Benchmark for Fe2Si (P-3m1)

Lattice constant c. Calculations give 4.776 Å with DFT (PBEsol) and 4.852 Å with DFT (PBE). Experiment gives 5.069 Å (single crystal, single-crystal X-ray diffraction).

Lattice constant a. Calculations give 3.941 Å with DFT (PBE) and 3.883 Å with DFT (PBEsol). Experiment gives 4.05 Å (hexagonal), 4.052 Å (hexagonal) and 3.978 Å (single crystal, single-crystal X-ray diffraction).